| Crystal | Symmetry | Case | Theory | Remark | Result | measured |
|---|---|---|---|---|---|---|
| Bi16Mg7PtO48 | Fmmm | - | r²SCANh | - | mean atomic volume 12.7 Å3/atom | - |
| CdGa2O4 spinel | - | (100)-oriented surface | DFT (r2SCAN) | - | cation-site H2O adsorption energy -1.11 eV; cation-site NH3 adsorption energy -1.09 eV; adsorption energy difference (H2O minus NH3) at a metal or metalloid cation site -0.02 eV | - |
| NiIr2 | Immm | (001) surface, no spin | DFT (r2SCAN) | - | γ_surf 2.77 J/m^2 | - |
| ZrTiO4 | #13 | non-spin-polarized | r²SCAN+rVV10 | - | heat of formation -3.61 eV atom⁻¹ | ZrTiO4 (alloy, Pbcn): formation enthalpy -2024 kJ/mol (298.15 K, oxide-melt solution calorimetry) |
| Ho2Rh3Si5 | #72 | (010)-oriented surface | DFT (r2SCAN) | - | γ_surf 1.57 J/m^2 | - |
| Al2S3 | #167 | (0001)-oriented surface | DFT (r2SCAN) | - | IP 7.31 eV | - |
| BiAuCl6 | #2 | - | r²SCAN+rVV10 | - | mean atomic volume 26.4 Å3/atom | volume 27.10 Å³/atom (diffraction) |
| NiCo8Rh15S32 | #166 | - | hybrid DFT (HSE06) | - | theoretical energy band gap 0.29 eV | - |
| NaTbO2 | #166 | - | DFT (r2SCAN) | 4f moments left out | magnetization M 0.00 Bohr magnetons per atom | - |
| MgNb8O14 | #55 | - | DFT (r2SCAN) | - | heat of formation -2.60 eV atom⁻¹ | - |
| Ho5SiS4 | #87 | - | RPBE | - | adsorption energy of atomic nitrogen at the GGA-RPBE level -0.35 eV | - |
| Ba8Sr7Bi8PtIn8O48 | P1 | - | B3LYP | - | mass per unit volume 7.22 g/cm³; E_compound − E_competing phases 43 meV per atom | - |